Simulation summary

Within DFT (r2SCAN), AlRu [P4/mmm] (lattice fixed to that of RuIr) is found to have a ρ0λ along c of 5.773 10⁻¹⁶ Ω m².
Within DFT-PBEsol, rutile MgF2 [P42/mnm] (under uniaxial strain of +1% in the [001] direction) is found to have a reciprocal of the direction-averaged inverse hole effective mass of 2.968 m_e, a ΔE vs. the undeformed cell of 0.346 meV per atom and an applied uniaxial stress (σ > 0 for tension) of 1.579 GPa.
Within DFT-PBEsol, rock-salt CsH [Fm-3m] is found to have a G_VRH of 7.50 GPa, a modulus of elasticity (Hill average) of 18.02 GPa, an elastic tensor component C11 of 26.29 GPa, an elastic tensor component C12 of 1.96 GPa and an elastic tensor component C44 of 5.36 GPa.
When Cu (Fm-3m) is measured, the volume is 11.60 Å³/atom (diffraction). Within PBE+D3, Cu is found to have a mean atomic volume of 11.4 Å³ per atom.